Simulation summary

LaThPN4 [Pm] / r2SCAN+rVV10 / calculated bandgap: 2.89 eV
Ca3Zn5Ge [No. 12] / r2SCAN / volume per atom: 20.6 Å3/atom
MnPO4 [No. 15] / r2SCAN+U+rVV10 / formation energy: -2.32 eV per atom
CsPbCo2O6 [P312] / r2SCAN+rVV10 / calculated bandgap: 0.11 eV
UAsS [P4/nmm] / r2SCAN+rVV10 / ρ_calc: 9.05 g/cm³ / decomposition energy (negative if stable): -132 meV atom⁻¹ / atomisation energy per atom: 5.52 eV per atom / density of states at the Fermi energy: 0.52 per eV per atom; vs measured: density = 9.326 g/cm³ (PbFCl type, X-ray diffraction)
Cs3Ca2MgBi3 [No. 67] / r2SCAN+rVV10 / decomposition energy (negative if stable): 5 meV atom⁻¹
LiTa2S4 [No. 187] / r2SCAN / ρ_calc: 6.67 g/cm³ / decomposition energy (negative if stable): 26 meV atom⁻¹ / atomisation energy per atom: 5.53 eV per atom / density of states at the Fermi energy: 0.33 per eV per atom
sulvanite Cu3NbS4 [No. 215] / r2SCANh / net magnetization: 0.00 μB per atom
Pd2CdIn [Fm-3m] / r2SCAN / volume per atom: 17.1 Å3/atom
ScMgMn6Ge5 [No. 160] / r2SCAN / ρ_calc: 6.41 g/cm³ / decomposition energy (negative if stable): 164 meV atom⁻¹ / atomisation energy per atom: 3.59 eV per atom / density of states at the Fermi energy: 0.46 per eV per atom
Ba2BiF [No. 15] / r2SCAN / net magnetization: 0.00 μB per atom
KNi2P2 [Cmcm] / r2SCAN / net magnetization: 0.00 μB per atom
TlAlO2 [Fd-3m] / PBE / volume per atom: 16.5 Å3/atom; vs measured: TlAlO2 (R-3m): volume = 14.90 Å³/atom (diffraction)
FeTaO4 [No. 109] / r2SCAN+U / ρ_calc: 7.47 g/cm³ / decomposition energy (negative if stable): 18 meV atom⁻¹
Zn3MnTe4 [P-43m] / HSE06 / calculated bandgap: 2.40 eV
VTe2 [No. 12], double counting: fixed, kelvin: 600 / PBEsol+DMFT at 600 K with a fixed double counting / DMFT magnetic-ion character of the band-edge states (lesser of the two edge values, 0 if there is no gap or a broad band defines it): 0.0 %
LiFeO2 [No. 227] / r2SCAN+U / net magnetization: 1.25 μB per atom
Rb2NbF6 [P-3m1] / PBE / volume per atom: 18.2 Å3/atom; vs measured: volume = 17.03 Å³/atom (293 K, diffraction)
Ba2ScWO6 [I4/mmm] / r2SCAN+U / maximum local magnetic moment: 0.41 μ_B / volume magnetization μ0M: 0.00 T / E(lowest non-FM order) − E(FM): -35.1 meV per magnetic atom
TlLaMnO4 [No. 129] / r2SCAN+rVV10 / ρ_calc: 7.74 g/cm³ / atomisation energy per atom: 5.47 eV per atom
SrTiF6 [R-3m] / PBE0 / net magnetization: 0.00 μB per atom
MnThTe3 [No. 63] / r2SCAN+rVV10 / volume per atom: 29.5 Å3/atom
CaO2H2 [No. 186] / PBE / formation energy: -1.70 eV per atom; vs measured: CaO2H2 (portlandite, P-3m1): formation enthalpy = -235.8 kcal/mol (298 K)
Th2SnO2 [No. 139] / PBE / net magnetization: 0.00 μB per atom
Au2O3 [Fdd2] / HSE06 / formation energy: 0.07 eV per atom; vs measured: formation enthalpy = -13 kJ/mol
TiNbC2 [No. 166] / r2SCAN / volume per atom: 10.7 Å3/atom
Ni2TeO6 [No. 136] / r2SCAN / volume per atom: 10.0 Å3/atom
DyPt2Sb [No. 194] / PBE / volume per atom: 20.7 Å3/atom
Sn(OH)Br [C2/m] / r2SCAN+rVV10 / ρ_calc: 4.88 g/cm³ / atomisation energy per atom: 3.61 eV per atom
RbGaH2 [No. 62] / HSE06 / calculated bandgap: 1.85 eV
BaCu2F8 [No. 97] / r2SCAN / calculated bandgap: 1.95 eV
K2Zn3Te4 [C222] / HSEsol / calculated minimum direct band gap: 2.25 eV / ρ_calc: 4.77 g/cm³ / decomposition energy (negative if stable): 42 meV atom⁻¹